Computed values

crystal  space group  system  method  average volume per atom [Å³/atom]  expt.
intermetallic Eu₂Re₃Os  P6₃/mmc, No. 194  -  PBE+U  19.2  -
NbVC  P3m1  -  PBE  12.6  -
lead zinc iodide Pb₂ZnI₆  P3m1, No. 156  -  PBEsol+D3  34.9  -
TiNbCu4  F-43m  +3% biaxial strain in the (001) plane  SevenNet-0 (machine-learned potential)  13.7  -
intermetallic AuInSn  F4̄3m, No. 216  -  RPBE  26.0  -
GaAlN2  P3m1  P3m1 order with 38% unlike pairs  PET-OMAD-S (machine-learned potential)  10.9  -
ordered CuGa₀.₅Al₀.₅O₂  P3̄m1, No. 164  -  r²SCAN  10.4  -
ZnBe₃O₃Se  Pm, No. 6  +0.75% uniaxial strain along [100]  PBEsol  10.9  -
ordered SnS₁.₇₅Se₀.₂₅  Cm, No. 8  -2% uniaxial strain along [001]  PBE+D3(BJ)  22.7  -
GaAl2As3  P3m1  +1.6% uniaxial strain along [1-100]  PBEsol  23.0  -
Pb5Ga3  Pmmm  -  PBE  28.3  -
intermetallic PdAuSn₆Bi₂  P2, No. 3  -  PET-OMat-S (machine-learned potential)  26.8  -
strontium cobalt platinum oxide Sr₃CoPtO₆  Cc, No. 9  -  PBE+U  14.0  -
tungsten hafnium sulfide WHfS₄  P6̄m2, No. 187  -  PBE+D3(BJ)  19.3  -
HfMoO5  I4mm  -  CHGNet 0.3.0 (machine-learned potential)  19.4  -
lithium aluminum oxide LiAlO₂  R3m, No. 160  at 4.5 GPa  PBE+D3(BJ)  8.5  LiAlO2 (P41212) at ambient pressure: volume = 10.43 Å³/atom (345 K, diffraction)